Calculated properties

formula & space group & case & theory & computed electronic band gap [eV] & experiment \\
\hline
Zn2Mg4S4TeSe & Cm & strained +3% in shear between [001] and [010] & TASK & 4.5 & - \\
Zr3C & Immm & - & HISS & 0.0 & - \\
In2CuAgTe4 & I-42m & (001) biaxial strain, ε = -2% & r²SCAN & 0.3 & - \\
CaPtPb2O6 & Cmmm & at 7.5 GPa & LDA & 0.0 & - \\
Ti2AgAl3 & P2/m & - & HSE06 & 0.0 & - \\
Ga2Se3 (gallium(III) selenide) & I4_1md & (001) biaxial strain, ε = -1.2% & r²SCAN+D3(BJ)-ATM & 2.3 & unstrained Ga2Se3 (phase not stated): band gap 1.98 eV \\
ZrHf2Te3H6 & Cm & - & HSE06 & 0.7 & - \\
Ba3P2O8 & R-3m & - & MN12-SX & 7.1 & - \\
RuCu2 & I4/mmm & - & HSE06 & 0.0 & - \\
Hg5MgSe2Te4 & Cm & under 2 GPa & r²SCAN+rVV10 & 0.0 & - \\
Ba3SrNb2O9 & P-3m1 & +3% uniaxial strain along [11-20], other dimensions held & evGW0@r²SCAN & 4.8 & - \\
CuYSe2 & C2/m & - & HSE06 & 2.0 & - \\
HfSn3S8 & R-3m & on the lattice of TiSn3S8 & r²SCAN+rVV10 & 1.0 & - \\
Al2S2Se & Imm2 & at the lattice parameters of Ga2S2Se & r²SCAN & 1.7 & - \\
ZnHgMgSe3 & P3m1 & (11-20) biaxial strain, ε = -1% & HSE06 & 1.2 & - \\
Pt3Ge2 & Cmcm & - & r²SCAN & 0.0 & - \\
NiPtGeSi & Pmn2_1 & - & HSEsol+SOC & 0.0 & - \\
SiP (silicon phosphide) & R3m & - & r²SCAN+D3(BJ) & 0.5 & SiP (Cmc21): band gap 1.71 eV \\
beta-yttrium disilicate & C2/m & - & r²SCAN+D3(BJ) & 5.5 & - \\
Ga3InNAs3 & Pm & - & LDA & 0.0 & - \\
Ge3C & P3m1 & (10-10) biaxial strain, ε = -0.8% & TASK & 0.0 & - \\
SnAuPd3Ag & P1 & - & PBEsol & 0.0 & - \\
AlIr2Mo & P4/mmm & at the lattice parameters of MoNi2Al & AM05 & 0.0 & - \\
AlPd2V & Fm-3m & at the lattice parameters of VNi2Al & r²SCAN & 0.0 & - \\